Calculated properties

Task: estimate the r²SCAN result for Mg2Si2P3Bi (space group C2) (remark: without LO-TO splitting).
Answer: maximum zone-center phonon frequency (no LO-TO splitting) 464 cm^-1

Task: estimate the B1WC result for Sn2Zr3S5Se5 (space group #156).
Answer: calculated lowest direct bandgap 1.789 eV

Task: estimate the r²SCAN result for MoW4C4 (space group #87).
Answer: mass density 14.72 g/cm3, mean distance to the closest neighbouring atom 2.155 angstrom, cell length a 6.795 angstrom, c-axis length 4.297 angstrom and average W-site bond length (5 nearest neighbors) 2.173 angstrom

Task: estimate the PET-OMat-S (machine-learned potential) result for ordered Hg0.75Cd0.25Se0.5Te0.5 (space group #25).
Answer: minimum optical phonon frequency ω_min at the Γ point (imaginary modes negative) 20.44 cm^-1, directionally averaged lattice thermal conductivity κL at 300 K 0.679 W/(m·K) and isotopically pure lattice thermal conductivity κ_pure at 300 K, averaged over x, y and z 0.680 W/(m·K)

Task: estimate the Stillinger-Weber (force field) result for Zn2HgCd3Te6 (space group #156) (under 1.5 GPa pressure) (remark: without LO-TO splitting).
Answer: maximum zone-center phonon frequency (no LO-TO splitting) 271 cm^-1

Q: What does HSE06 give for Pt2PdGa (space group P4/mmm)?
A: The atomic volume is 14.8 Å3/atom.

Task: estimate the GGA-PBEsol result for ZnAgYLa (space group #99).
Answer: minimum optical phonon frequency ω_min at the Γ point (imaginary modes negative) 76.29 cm^-1

Task: estimate the TASK result for LiO (space group P-6m2) (at 12 GPa).
Answer: calculated lowest direct bandgap 3.470 eV
In experiments on LiO (P63/mmc) at ambient pressure, the optical gap is 3.0 eV (powder, 295 K, UV/Vis diffuse reflectance).

Q: What does r²SCAN give for CaO2 (space group #71) (under 5 GPa pressure)?
A: The atomic volume is 12.3 Å3/atom.

Task: estimate the PBEsol+D3(BJ) result for Cu5Si (space group #65) (remark: doubtful: it includes the strain energy of another functional's geometry).
Answer: heat of formation -0.09 eV per atom

Q: What does r²SCAN give for HfCr2N (space group P4/nmm) (remark: without LO-TO splitting)?
A: The maximum zone-center phonon frequency (no LO-TO splitting) is 576 cm^-1.

Task: estimate the PBEsol+D3(BJ) result for BaS3 (space group Aea2).
Answer: calculated bandgap 0.84 eV
Experimentally, BaS3 (P-421m) has an optical gap of 2.6 eV (give or take 0.1, at room temperature, from a Tauc plot of transmittance, on a polycrystalline film).

Q: What does GGA-PBEsol give for ordered ScAl0.5Ga0.5 (space group #38)?
A: The mean density of states in a window of roughly ±0.4 eV centred on EF is 0.933 states/eV per atom and the highest Γ-point phonon frequency of the simulation cell is 329.8 cm^-1.

Q: What does BLYP give for cubic perovskite MgCsCl3?
A: The hole effective mass (harmonic mean over directions) is 1.502 m0, the modulus of rigidity (Hill average) is 16.28 GPa, the polycrystalline Young's modulus (Hill) is 40.90 GPa, the second-order elastic constant C11 is 44.51 GPa and the second-order elastic constant C12 is 19.76 GPa.

Q: What does PET-OMat-S (machine-learned potential) give for NiCuTe (space group F-43m) (remark: without LO-TO splitting)?
A: The maximum zone-center phonon frequency (no LO-TO splitting) is 207 cm^-1.

Q: What does HSE06+D3(BJ) give for In2SnGeTe6 (space group P31m)?
A: The electron effective mass is 0.32 m0.

Q: What does r²SCAN give for normal spinel Al2MgO4?
A: The minimum optical phonon frequency ω_min at the Γ point (imaginary modes negative) is 270.2 cm^-1, the directionally averaged lattice thermal conductivity κL at 300 K is 37.88 W/(m·K) and the isotopically pure lattice thermal conductivity κ_pure at 300 K, averaged over x, y and z is 38.37 W/(m·K).
When it is measured, the thermal conductivity is 15 W/(m K) (ceramic).

Q: What does EAM (force field) give for NiAuAg2 (space group R3m)?
A: The minimum optical phonon frequency ω_min at the Γ point (imaginary modes negative) is 47.71 cm^-1.

Q: What does LDA give for SnSe2 (space group R-3m)?
A: The minimum optical phonon frequency ω_min at the Γ point (imaginary modes negative) is 103.0 cm^-1.

Q: What does LDA give for AuZnAl4 (space group I41/amd) (on the lattice of NiZnAl4)?
A: The mean density of states in a window of roughly ±0.4 eV centred on EF is 0.208 states/eV per atom.

Task: estimate the GGA-PBEsol result for ordered PbS0.4Se0.6 (space group #160).
Answer: hole effective mass (harmonic mean over directions) 0.591 m0

Q: What does rev-vdW-DF2 give for PtRuMoTa (space group #40) (remark: doubtful: it includes the strain energy of another functional's geometry)?
A: The heat of formation is -0.17 eV per atom.

Task: estimate the SevenNet-0 (machine-learned potential) result for PNbO4 (space group #88) (remark: without LO-TO splitting).
Answer: maximum zone-center phonon frequency (no LO-TO splitting) 866 cm^-1

Q: What does r²SCAN give for BaMgAl3 (space group I-4m2)?
A: The cell length a is 4.626 angstrom, the c-axis length is 11.78 angstrom, the mass density is 3.195 g/cm3, the mean distance to the closest neighbouring atom is 2.910 angstrom, the distance from barium to the closest atom in its first coordination shell is 3.537 angstrom and the maximum distance from Ba to its first-shell neighbors is 3.745 angstrom.

Task: estimate the PET-OMat-S (machine-learned potential) result for SnAg2SSe2 (space group #36).
Answer: B0 42 GPa

Q: What does HSE06 give for Mo7Ta (space group #123)?
A: The second-order elastic constant C33 is 516.2 GPa, the second-order elastic constant C44 is 113.0 GPa, the Poisson's ratio (Voigt–Reuss–Hill average) is 0.293, the polycrystalline P-wave velocity is 6.370 km s⁻¹, the transverse elastic wave velocity in the polycrystal is 3.445 km s⁻¹ and the θD from elastic constants is 457.3 K.

Task: estimate the LAK result for V (space group Fddd).
Answer: mean density of states in a window of roughly ±0.2 eV centred on EF 1.209 states/eV per atom and ⟨vF⟩ 3.951 10⁵ m/s

Task: estimate the HSE12s result for Ag2La4O (space group #139).
Answer: mean density of states in a window of roughly ±0.2 eV centred on EF 0.715 states/eV per atom

Q: What does r²SCAN give for CuSO4 (space group #82) (in the AgSO4 lattice)?
A: The largest local magnetic moment (spin contribution) is 0.722 Bohr magnetons.
When unstrained CuSO4 (Pnma) is measured, the ordered moment is 0.83 μB (for Cu, 4.2 K).

Task: estimate the GGA-PBEsol result for GaBiS3 (space group #11).
Answer: minimum optical phonon frequency ω_min at the Γ point (imaginary modes negative) 31.88 cm^-1, average high-frequency dielectric constant 8.025 and directionally averaged long-wavelength refractive index 2.833

Task: estimate the LDA result for ordered YScSe1.5S0.5 (space group #6) (remark: doubtful: it includes the strain energy of another functional's geometry).
Answer: heat of formation -1.92 eV per atom

Q: What does r2SCAN+rVV10 give for MnBa2O2Cl2 (space group #139) (in the Sr2MnO2Cl2 lattice)?
A: The minimum optical phonon frequency ω_min at the Γ point (imaginary modes negative) is 83.74 cm^-1.